First-principles data

Compound & Space group & Case & measured & Functional & Remark & Result \\
\hline
orthorhombic As$_{2}$Br$_{6}$In$_{3}$Y & Fmmm & - & - & GGA-PBEsol & - & density 4.961 g/cm³; mean distance to the nearest neighbour 2.719 Å; lattice constant a 11.03 Å; lattice constant b 11.34 Å; lattice constant c 11.38 Å; mean distance from Y to its 6 nearest neighbours 2.823 Å \\
GeSSe & - & neutral S vacancy in a sheet, supercell size: 36 atoms & - & GGA-PBE & - & height between the outermost atoms 3.042 Å; mean outward shift of the defect site's first shell of neighbours 0.317 Å; largest shift of a host atom 0.321 Å \\
orthorhombic intermetallic IrRh$_{2}$Al$_{3}$ & Cmmm & neutral antisite Al on the Ir sublattice, supercell size: 24 atoms & - & DFT-LDA & - & density of states within about 0.4 eV of the Fermi level 0.329 states/eV per atom \\
pyrochlore La2Ti2O7 & Fd-3m & Sr substituting for La, 1 in 8 & - & r²SCAN & doubtful: it includes the strain energy of another functional's geometry & substitution energy 3.78 eV \\
trigonal ordered W$_{0.5}$Mo$_{0.5}$Al$_{5}$ & P312 & In-for-Al substitution (site 5 of 5), 1 of 30 replaced & - & GGA-PBEsol & - & density of states within about 0.4 eV of the Fermi level 0.190 states/eV per atom \\
B19 AuTi martensite (110) & - & film thickness 4.9 Å & - & r²SCAN & doubtful & work function 4.54 eV \\
orthorhombic I$_{2}$SSb$_{2}$Se & Pmc2$_{1}$ & - & - & HSE & doubtful: it includes the strain energy of another functional's geometry & energy of mixing from SbSeI and SbSI in the Pnma structure 3.160 meV/atom \\
Br1 Cl4 Cs2 I1 Ti1 & I4mm & - & - & DFT-LDA & doubtful & electron effective mass 1.76 m_e \\
cubic intermetallic LaAg$_{2}$ & Fd$\bar{3}$m & neutral Ag self-interstitial, supercell size: 24 atoms & - & GGA-PBE & - & density of states within about 0.4 eV of the Fermi level 0.735 states/eV per atom \\
thortveitite-type magnesium diarsenate (110) & C2/m & film thickness 10.2 Å & - & revTPSS & doubtful: the cells may differ in a second way, such as a distortion that only some of them made, so their differences needn't come from the stated change & ionization potential 7.71 eV \\
zinc-blende CdSe & F-43m & - & CdSe (F-43m): Young's modulus 53 GPa (film, on GaSb (211)B substrate, nanoindentation); CdSe (P63mc): shear modulus 15.29 GPa (polycrystal, 295 K, from pulse-echo speeds of sound), Poisson's ratio 0.37 & GGA-PBE & - & shear modulus (Hill average) 14.03 GPa; Young's modulus (Hill average) 38.14 GPa; elastic constant C11 56.12 GPa; elastic constant C12 39.79 GPa; elastic constant C44 20.15 GPa; Poisson's ratio (Hill average) 0.359 \\
rock-salt strontia & Fm$\bar{3}$m & P-for-O substitution, 1 of 16 replaced & - & MACE-MPA-0 (machine-learned potential) & - & substitution energy 6.26 eV \\
Mo2STe3 & P3m1 & neutral S vacancy, 24-atom cell & - & DFT-LDA & doubtful & net spin moment of the cell 0.124 μB; largest spin moment on one atom 0.041 μB \\
orthorhombic intermetallic Ta$_{3}$WMo$_{2}$ & Amm2 & neutral antisite W on the Ta sublattice (next to 4 Mo, 6 Ta and 4 W), supercell size: 24 atoms & - & r²SCAN & - & density of states within about 0.4 eV of the Fermi level 0.620 states/eV per atom \\
L12 AuCu$_{3}$ (111) & - & film thickness 4.4 Å & - & PBE+D3(BJ) & - & work function 4.95 eV \\
rhombohedral Ge$_{2}$PbSi (11$\bar{2}$0) & R3m & film thickness 4.2 Å & - & DFT-LDA & doubtful: it includes the strain energy of another functional's geometry & surface energy 0.77 J/m2 \\
cubic Ag2O & Pn-3m & N substituting for O, 1 in 8 & - & GGA-PBEsol & - & lattice constant a 4.689 Å; mean distance from the doped site to its 4 nearest neighbours 1.977 Å; change in volume per atom -0.943 % \\
orthorhombic Na$_{4}$O$_{8}$SSe & F222 & Cl-for-O substitution (4-fold site), 1 of 16 replaced & - & GGA-PBEsol & - & net spin moment of the cell 1 μB; largest spin moment on one atom 0.220 μB \\
triclinic ordered Mg$_{0.4}$Cd$_{0.4}$Hg$_{0.2}$Te$_{0.4}$Se$_{0.6}$ & P1 & - & - & vdW-DF-cx & - & electron effective mass 0.11 m_e \\
CuPt-ordered Ga$_{0.5}$Al$_{0.5}$As (11$\bar{2}$0) & - & film thickness 6.0 Å & - & GGA-PBE & doubtful: it includes the strain energy of another functional's geometry & surface energy 0.68 J/m2 \\
Ag & - & (111) film, about 12 Å thick, with Au for the outermost Ag & - & GGA-PBEsol & - & density of states within about 0.2 eV of the Fermi level 0.294 states/eV per atom \\
monoclinic ordered Sc$_{0.25}$Ga$_{0.25}$Al$_{0.5}$N & Pm & neutral N vacancy (next to 1 Al, 2 Ga and 1 Sc), supercell size: 32 atoms & - & r2SCAN+D3(BJ)-ATM & - & net spin moment of the cell 1 μB; largest spin moment on one atom 0.087 μB \\
orthorhombic GeSc$_{2}$Se$_{2}$Te$_{2}$ (100) & Imm2 & film thickness 8.3 Å & - & HSE & - & calculated band gap 0.93 eV \\
tetragonal ordered Rb$_{2}$Se$_{0.5}$S$_{0.5}$ & P4/mmm & - & - & r²SCAN & - & electron effective mass 0.35 m_e \\